{"compound": "tetragonal Sr2Ir2GaSi", "space_group": "P4mm", "method": "DFT (LDA)", "density of states N(E) averaged over approximately EF ± 0.4 eV [states/eV per atom]": 0.454}
{"compound": "orthorhombic ScSe", "space_group": "Cmcm", "method": "DFT-PBEsol", "average volume per atom [Å³/atom]": 19.7, "expt.": "ScSe (Fm-3m): volume = 20.09 Å³/atom (diffraction)"}